rhombohedral GaInSSe in #160
functional: GGA-PBE
remark: doubtful: it includes the strain energy of another functional's geometry
ΔH_f: -0.55 eV per atom

orthorhombic AlFe2B2 in #65, (100) facet, 5.8 Å film
functional: r²SCAN
remark: doubtful: it includes the strain energy of another functional's geometry
surface energy σ: 3.16 J m⁻²

rhombohedral HgTaS2 in #166, (11-20) facet, 8.3 Å film
functional: GGA-PBEsol
DOS within ~0.2 eV of E_F: 0.234 states/eV per atom

GeZrO4 in Cmmm, (100) surface, 9.8 Å film
functional: r²SCAN
surface energy σ: 1.14 J m⁻²

NbW3S8 in Pmm2, neutral W vacancy (site 2 of 3), 24-atom cell, from the pure elements
functional: PBE+D3(BJ)
E_form: 6.42 eV

ScAlN2 in R-3m, (11-20) surface, 6.0 Å film
functional: GGA-PBEsol
average nearest-neighbour interatomic distance: 1.969 Å
slab thickness between the outermost nuclei: 4.607 Å
smallest interatomic separation: 1.901 Å

Cu2InAlO4 in C2/m
functional: GGA-PBEsol
modulus of rigidity (Hill average): 54.07 GPa
isotropic Young's modulus in the Voigt–Reuss–Hill (VRH) scheme: 145.6 GPa
Poisson's ratio (Hill): 0.346
isotropic aggregate V_P: 6.244 km s⁻¹
polycrystalline transverse sound velocity: 3.030 km s⁻¹

Al2CS in R-3m, (11-20) surface, 9.6 Å film
functional: GGA-PBE
average nearest-neighbour interatomic distance: 2.125 Å
slab thickness between the outermost nuclei: 8.428 Å
smallest interatomic separation: 1.973 Å

Si5GeN8 in Pm, C substituting for N (site 5 of 8), 1 in 16
functional: GGA-PBEsol
ΔE_sub: 3.82 eV

ThCr2Si2-type BaRh2As2 in I4/mmm
functional: r²SCAN
ΔH_f: -0.94 eV per atom

tetragonal Mn2LaSi2 in #139, (101) facet, 3.8 Å film
functional: GGA-PBE
DOS within ~0.2 eV of E_F: 0.828 states/eV per atom
spin polarization near E_F: -0.45 %
largest atomic spin magnetic moment: 2.939 μB

monoclinic SnCuAgSe3 in #8, (010) facet, 6.2 Å film
functional: PET-MAD-S 1.6 (machine-learned potential)
surface energy σ: 0.37 J m⁻²

wurtzite ZnO in P63mc, (10-10) surface, 11.4 Å film
functional: r²SCAN
E_vac − E_CBM: 4.58 eV
experiment: electron affinity 4.6 eV (single crystal, (10-10) face, sputtered and annealed, extrapolated to time zero after annealing, ARUPS)

pyrite IrTe2
functional: optB88-vdW
DOS within ~0.4 eV of E_F: 0.682 states/eV per atom

ε-InSe, nanosheet, 2 layers
functional: HSE06@PBE
E_vac − E_CBM: 4.38 eV
experiment: InSe (layered, R3m): electron affinity 4.45 eV (few layers)

orthorhombic NbTaO5 in #31, (100) facet, 5.8 Å film
functional: GGA-PBE
surface energy σ: 0.61 J m⁻²

wurtzite SiGe in P63mc, (10-10) surface, 6.8 Å film, hydrogen-capped
functional: PBE0@PBE
calculated energy gap: 2.31 eV
experiment: Si0.5Ge0.5 (alloy, amorphous): optical gap 1.45 eV (film, hydrogenated a-Si,Ge:H, about 50 at.% Ge, glow discharge, Tauc plot)

MgIn2S4 in I41/amd, Sb substituting for S, 1 in 16
functional: PBE+D3(BJ)
remark: doubtful
total spin magnetic moment of the cell: 0.222 μB
largest atomic spin magnetic moment: 0.100 μB

orthorhombic TiZrN in #65, neutral nitrogen vacancy (V_N) (next to 4 Ti and 2 Zr), 24-atom cell, from the pure elements
functional: r²SCAN
remark: doubtful: it includes the strain energy of another functional's geometry
E_form: 4.28 eV

ZrTiSi2 in Pmn21
functional: GGA-PBE
cell parameter a: 3.729 Å
b-axis length: 6.768 Å
length of lattice vector c: 5.184 Å
calculated density: 4.956 g/cm3
average nearest-neighbour interatomic distance: 2.545 Å
smallest interatomic separation: 2.444 Å

MoTe4Br, neutral molybdenum vacancy (V_Mo) in a sheet, 36-atom cell
functional: GGA-PBEsol
E_vac − E_CBM: 4.19 eV

Pd3Pt2NiGe3 in Pm
functional: r²SCAN
average distance from Ge to its 9 nearest neighbors: 2.576 Å

MnP-type NiSi in #62
functional: LDA
DOS within ~0.2 eV of E_F: 0.256 states/eV per atom

cubic GaAuScY in #215
functional: GGA-PBEsol
cell parameter a: 6.900 Å